- CoAg7 (Fmmm): HSE06 formation energy 0.04 eV per atom
- W2V4C5Si (P3m1): r2SCAN density of states within about 0.4 eV of the Fermi level 0.609 states/eV per atom
- Ag3Pt5 (Amm2): r2SCAN formation energy 0.04 eV per atom
- ZrSn2Se4Te2 (P3m1): rVV10 formation energy -0.51 eV per atom
- Au2Ni3AgIn2 (C222): vdW-DF2 volume 17.8 Å³ per atom
- Mg2GeO4 (Imma), under 4 GPa: r2SCAN+SOC volume 10.0 Å³ per atom [measured: Mg2GeO4 (Fd-3m) at ambient pressure: volume = 10.01 Å³/atom (diffraction)]
- Cd2HgZn2Se5 (R3m): PBEsol volume 25.9 Å³ per atom
- SnSi9 (R3m): PBEsol volume 21.3 Å³ per atom
- Ca2FeCo3Si4 (C222): PET-OMat-S (machine-learned potential) volume 15.1 Å³ per atom
- ZrClBr2 (Ama2): rVV10 bulk modulus 18 GPa
- KICl2 (P63/mmc): r2SCAN calculated band gap 2.32 eV
- LiAg2Al (Fm-3m): r2SCAN+SOC density of states within about 0.2 eV of the Fermi level 0.259 states/eV per atom, mean Fermi velocity 12.68 10⁵ m/s
- TaNb2Ti2Mo (Cmmm): PBEsol volume 16.8 Å³ per atom
- In4NP2As (P3m1), cell parameters taken from In4NP2Sb: r2SCAN lowest optical phonon at the zone centre (negative if imaginary) 41.94 cm⁻¹
- ZrFe4Co (R3m): r2SCAN volume 13.4 Å³ per atom
- HfZrCo2Zn (Imm2), ε = +2.25% along [010], all other strain components zero: r2SCAN lowest optical phonon at the zone centre (negative if imaginary) 121.6 cm⁻¹